* TaMoN (space group P3m1, trigonal): PBE density 12.38 g/cc, mean NN distance 2.145 angstrom, cell parameter a 3.093 angstrom, lattice parameter c 4.708 angstrom, ⟨d⟩ from the Mo site to its 3 NNs 2.139 angstrom
* ordered Ga₀.₁₂₅Al₀.₈₇₅As (space group C2/m, monoclinic), -1.5% uniaxial strain along [100]: PBEsol average volume per atom 18.1 Å³/atom
* NaLaHf₂O₆ (space group P4/mmm, tetragonal): PBEsol (remark: doubtful) m_e* 0.58 mₑ
* ordered In₀.₂₅Ga₀.₇₅S (space group P3m1, trigonal): LDA computed VBM–CBM gap 1.10 eV
* HfTi₂Ni₂Si₃ (space group Pm, monoclinic): PBEsol average volume per atom 14.1 Å³/atom
* ilmenite-type CdSnO₃: PBE E_f -1.32 eV per atom
* ordered MoS₁.₅Te₀.₅ (space group P3m1, trigonal): PBE+D3(BJ) average volume per atom 18.8 Å³/atom
* PbGe (space group P6₃/mmc, hexagonal): PW91 E_f 0.29 eV per atom
* ZrSnSe4 (space group Cmmm), at 3 GPa: PBEsol density of electronic states g(E) within roughly 0.2 eV on either side of the Fermi level 0.174 states/eV per atom
* wurtzite HgTe (space group P63mc), on the lattice of CdTe: BLYP G_Hill 10.95 GPa, modulus of elasticity (Hill average) 29.81 GPa, C33 64.45 GPa, C44 9.98 GPa, isotropic aggregate V_S 1.249 km s⁻¹, θ_D from the mean sound velocity 123.7 K; vs measured: unstrained HgTe (F-43m): shear modulus = 14.7 GPa, Young's modulus = 39.4 GPa (290 K, Hill average from single-crystal stiffnesses); unstrained HgTe (sphalerite, F-43m): Debye temperature = 142 K (0 K)
* GaS (space group P6₃mc, hexagonal): LDA average volume per atom 20.8 Å³/atom; vs measured: GaS (P63/mmc): volume = 21.57 Å³/atom (diffraction)
* WO2 (space group P21/c): PBE average volume per atom 10.2 Å³/atom; vs measured: volume = 11.09 Å³/atom (diffraction)
* In₂O₃ (space group C2/m, monoclinic): MACE-MPA-0 (machine-learned potential) E_f -1.67 eV per atom; vs measured: In2O3 (Ia-3): formation enthalpy = -221.3 kcal/mol (298 K)
* ordered Sc₀.₅In₀.₅N (space group R3̄m, rhombohedral): PBE E_f -0.77 eV per atom
* calcite-type ScBO3 (space group R-3c), on the lattice of InBO3: MACE-MPA-0 (machine-learned potential) lowest zone-center optical phonon frequency (negative if imaginary) 167.4 cm-1
* beta-SrBr2 (space group Fm-3m): PBE lowest zone-center optical phonon frequency (negative if imaginary) 95.10 cm-1, ⟨ε_∞⟩ 3.274, long-wavelength refractive index n_∞ averaged over polarisation directions 1.810, double refraction (n_e − n_o) 0.000